formula & symmetry & system & experiment & method & remark & average volume per atom [Å3/atom] \\
\hline
Pt$_{2}$Al & P6$_{3}$/mmc, #194 & - & - & PBEsol & - & 14.6 \\
CuIn$_{2}$Sn$_{2}$ & I4/mmm, #139 & - & - & PET-OMAD-S (machine-learned potential) & - & 22.7 \\
wurtzite Si$_{0.5}$Ge$_{0.5}$ & - & - & - & LDA & - & 20.6 \\
perovskite SrVO$_{3}$ & - & - & volume = 11.32 Å³/atom (diffraction) & PET-OMat-S (machine-learned potential) & - & 12.0 \\
Ni$_{3}$Ag$_{2}$CuSn$_{2}$ & Pmm2, #25 & +2% isotropic strain within the (001) plane & - & MACE-MPA-0 (machine-learned potential) & doubtful: it relaxed to a cell whose proportions differ from the given one's by over 8% & 15.2 \\
α-Ge & - & pressure: 2.5 GPa & Ge (Fd-3m) at ambient pressure: volume = 22.63 Å³/atom (298 K, diffraction) & PET-MAD-S 1.6 (machine-learned potential) & - & 22.2 \\
Ti$_{5}$Ga$_{4}$ & P6$_{3}$/mcm, #193 & uniaxial strain ε = +2% along [0001] & unstrained Ti5Ga4 (P63/mcm): volume = 16.21 Å³/atom (diffraction) & MACE-MPA-0 (machine-learned potential) & - & 16.3 \\
Pb$_{3}$HfSn$_{2}$O$_{9}$ & Cmmm, #65 & - & - & MACE-MPA-0 (machine-learned potential) & - & 14.1 \\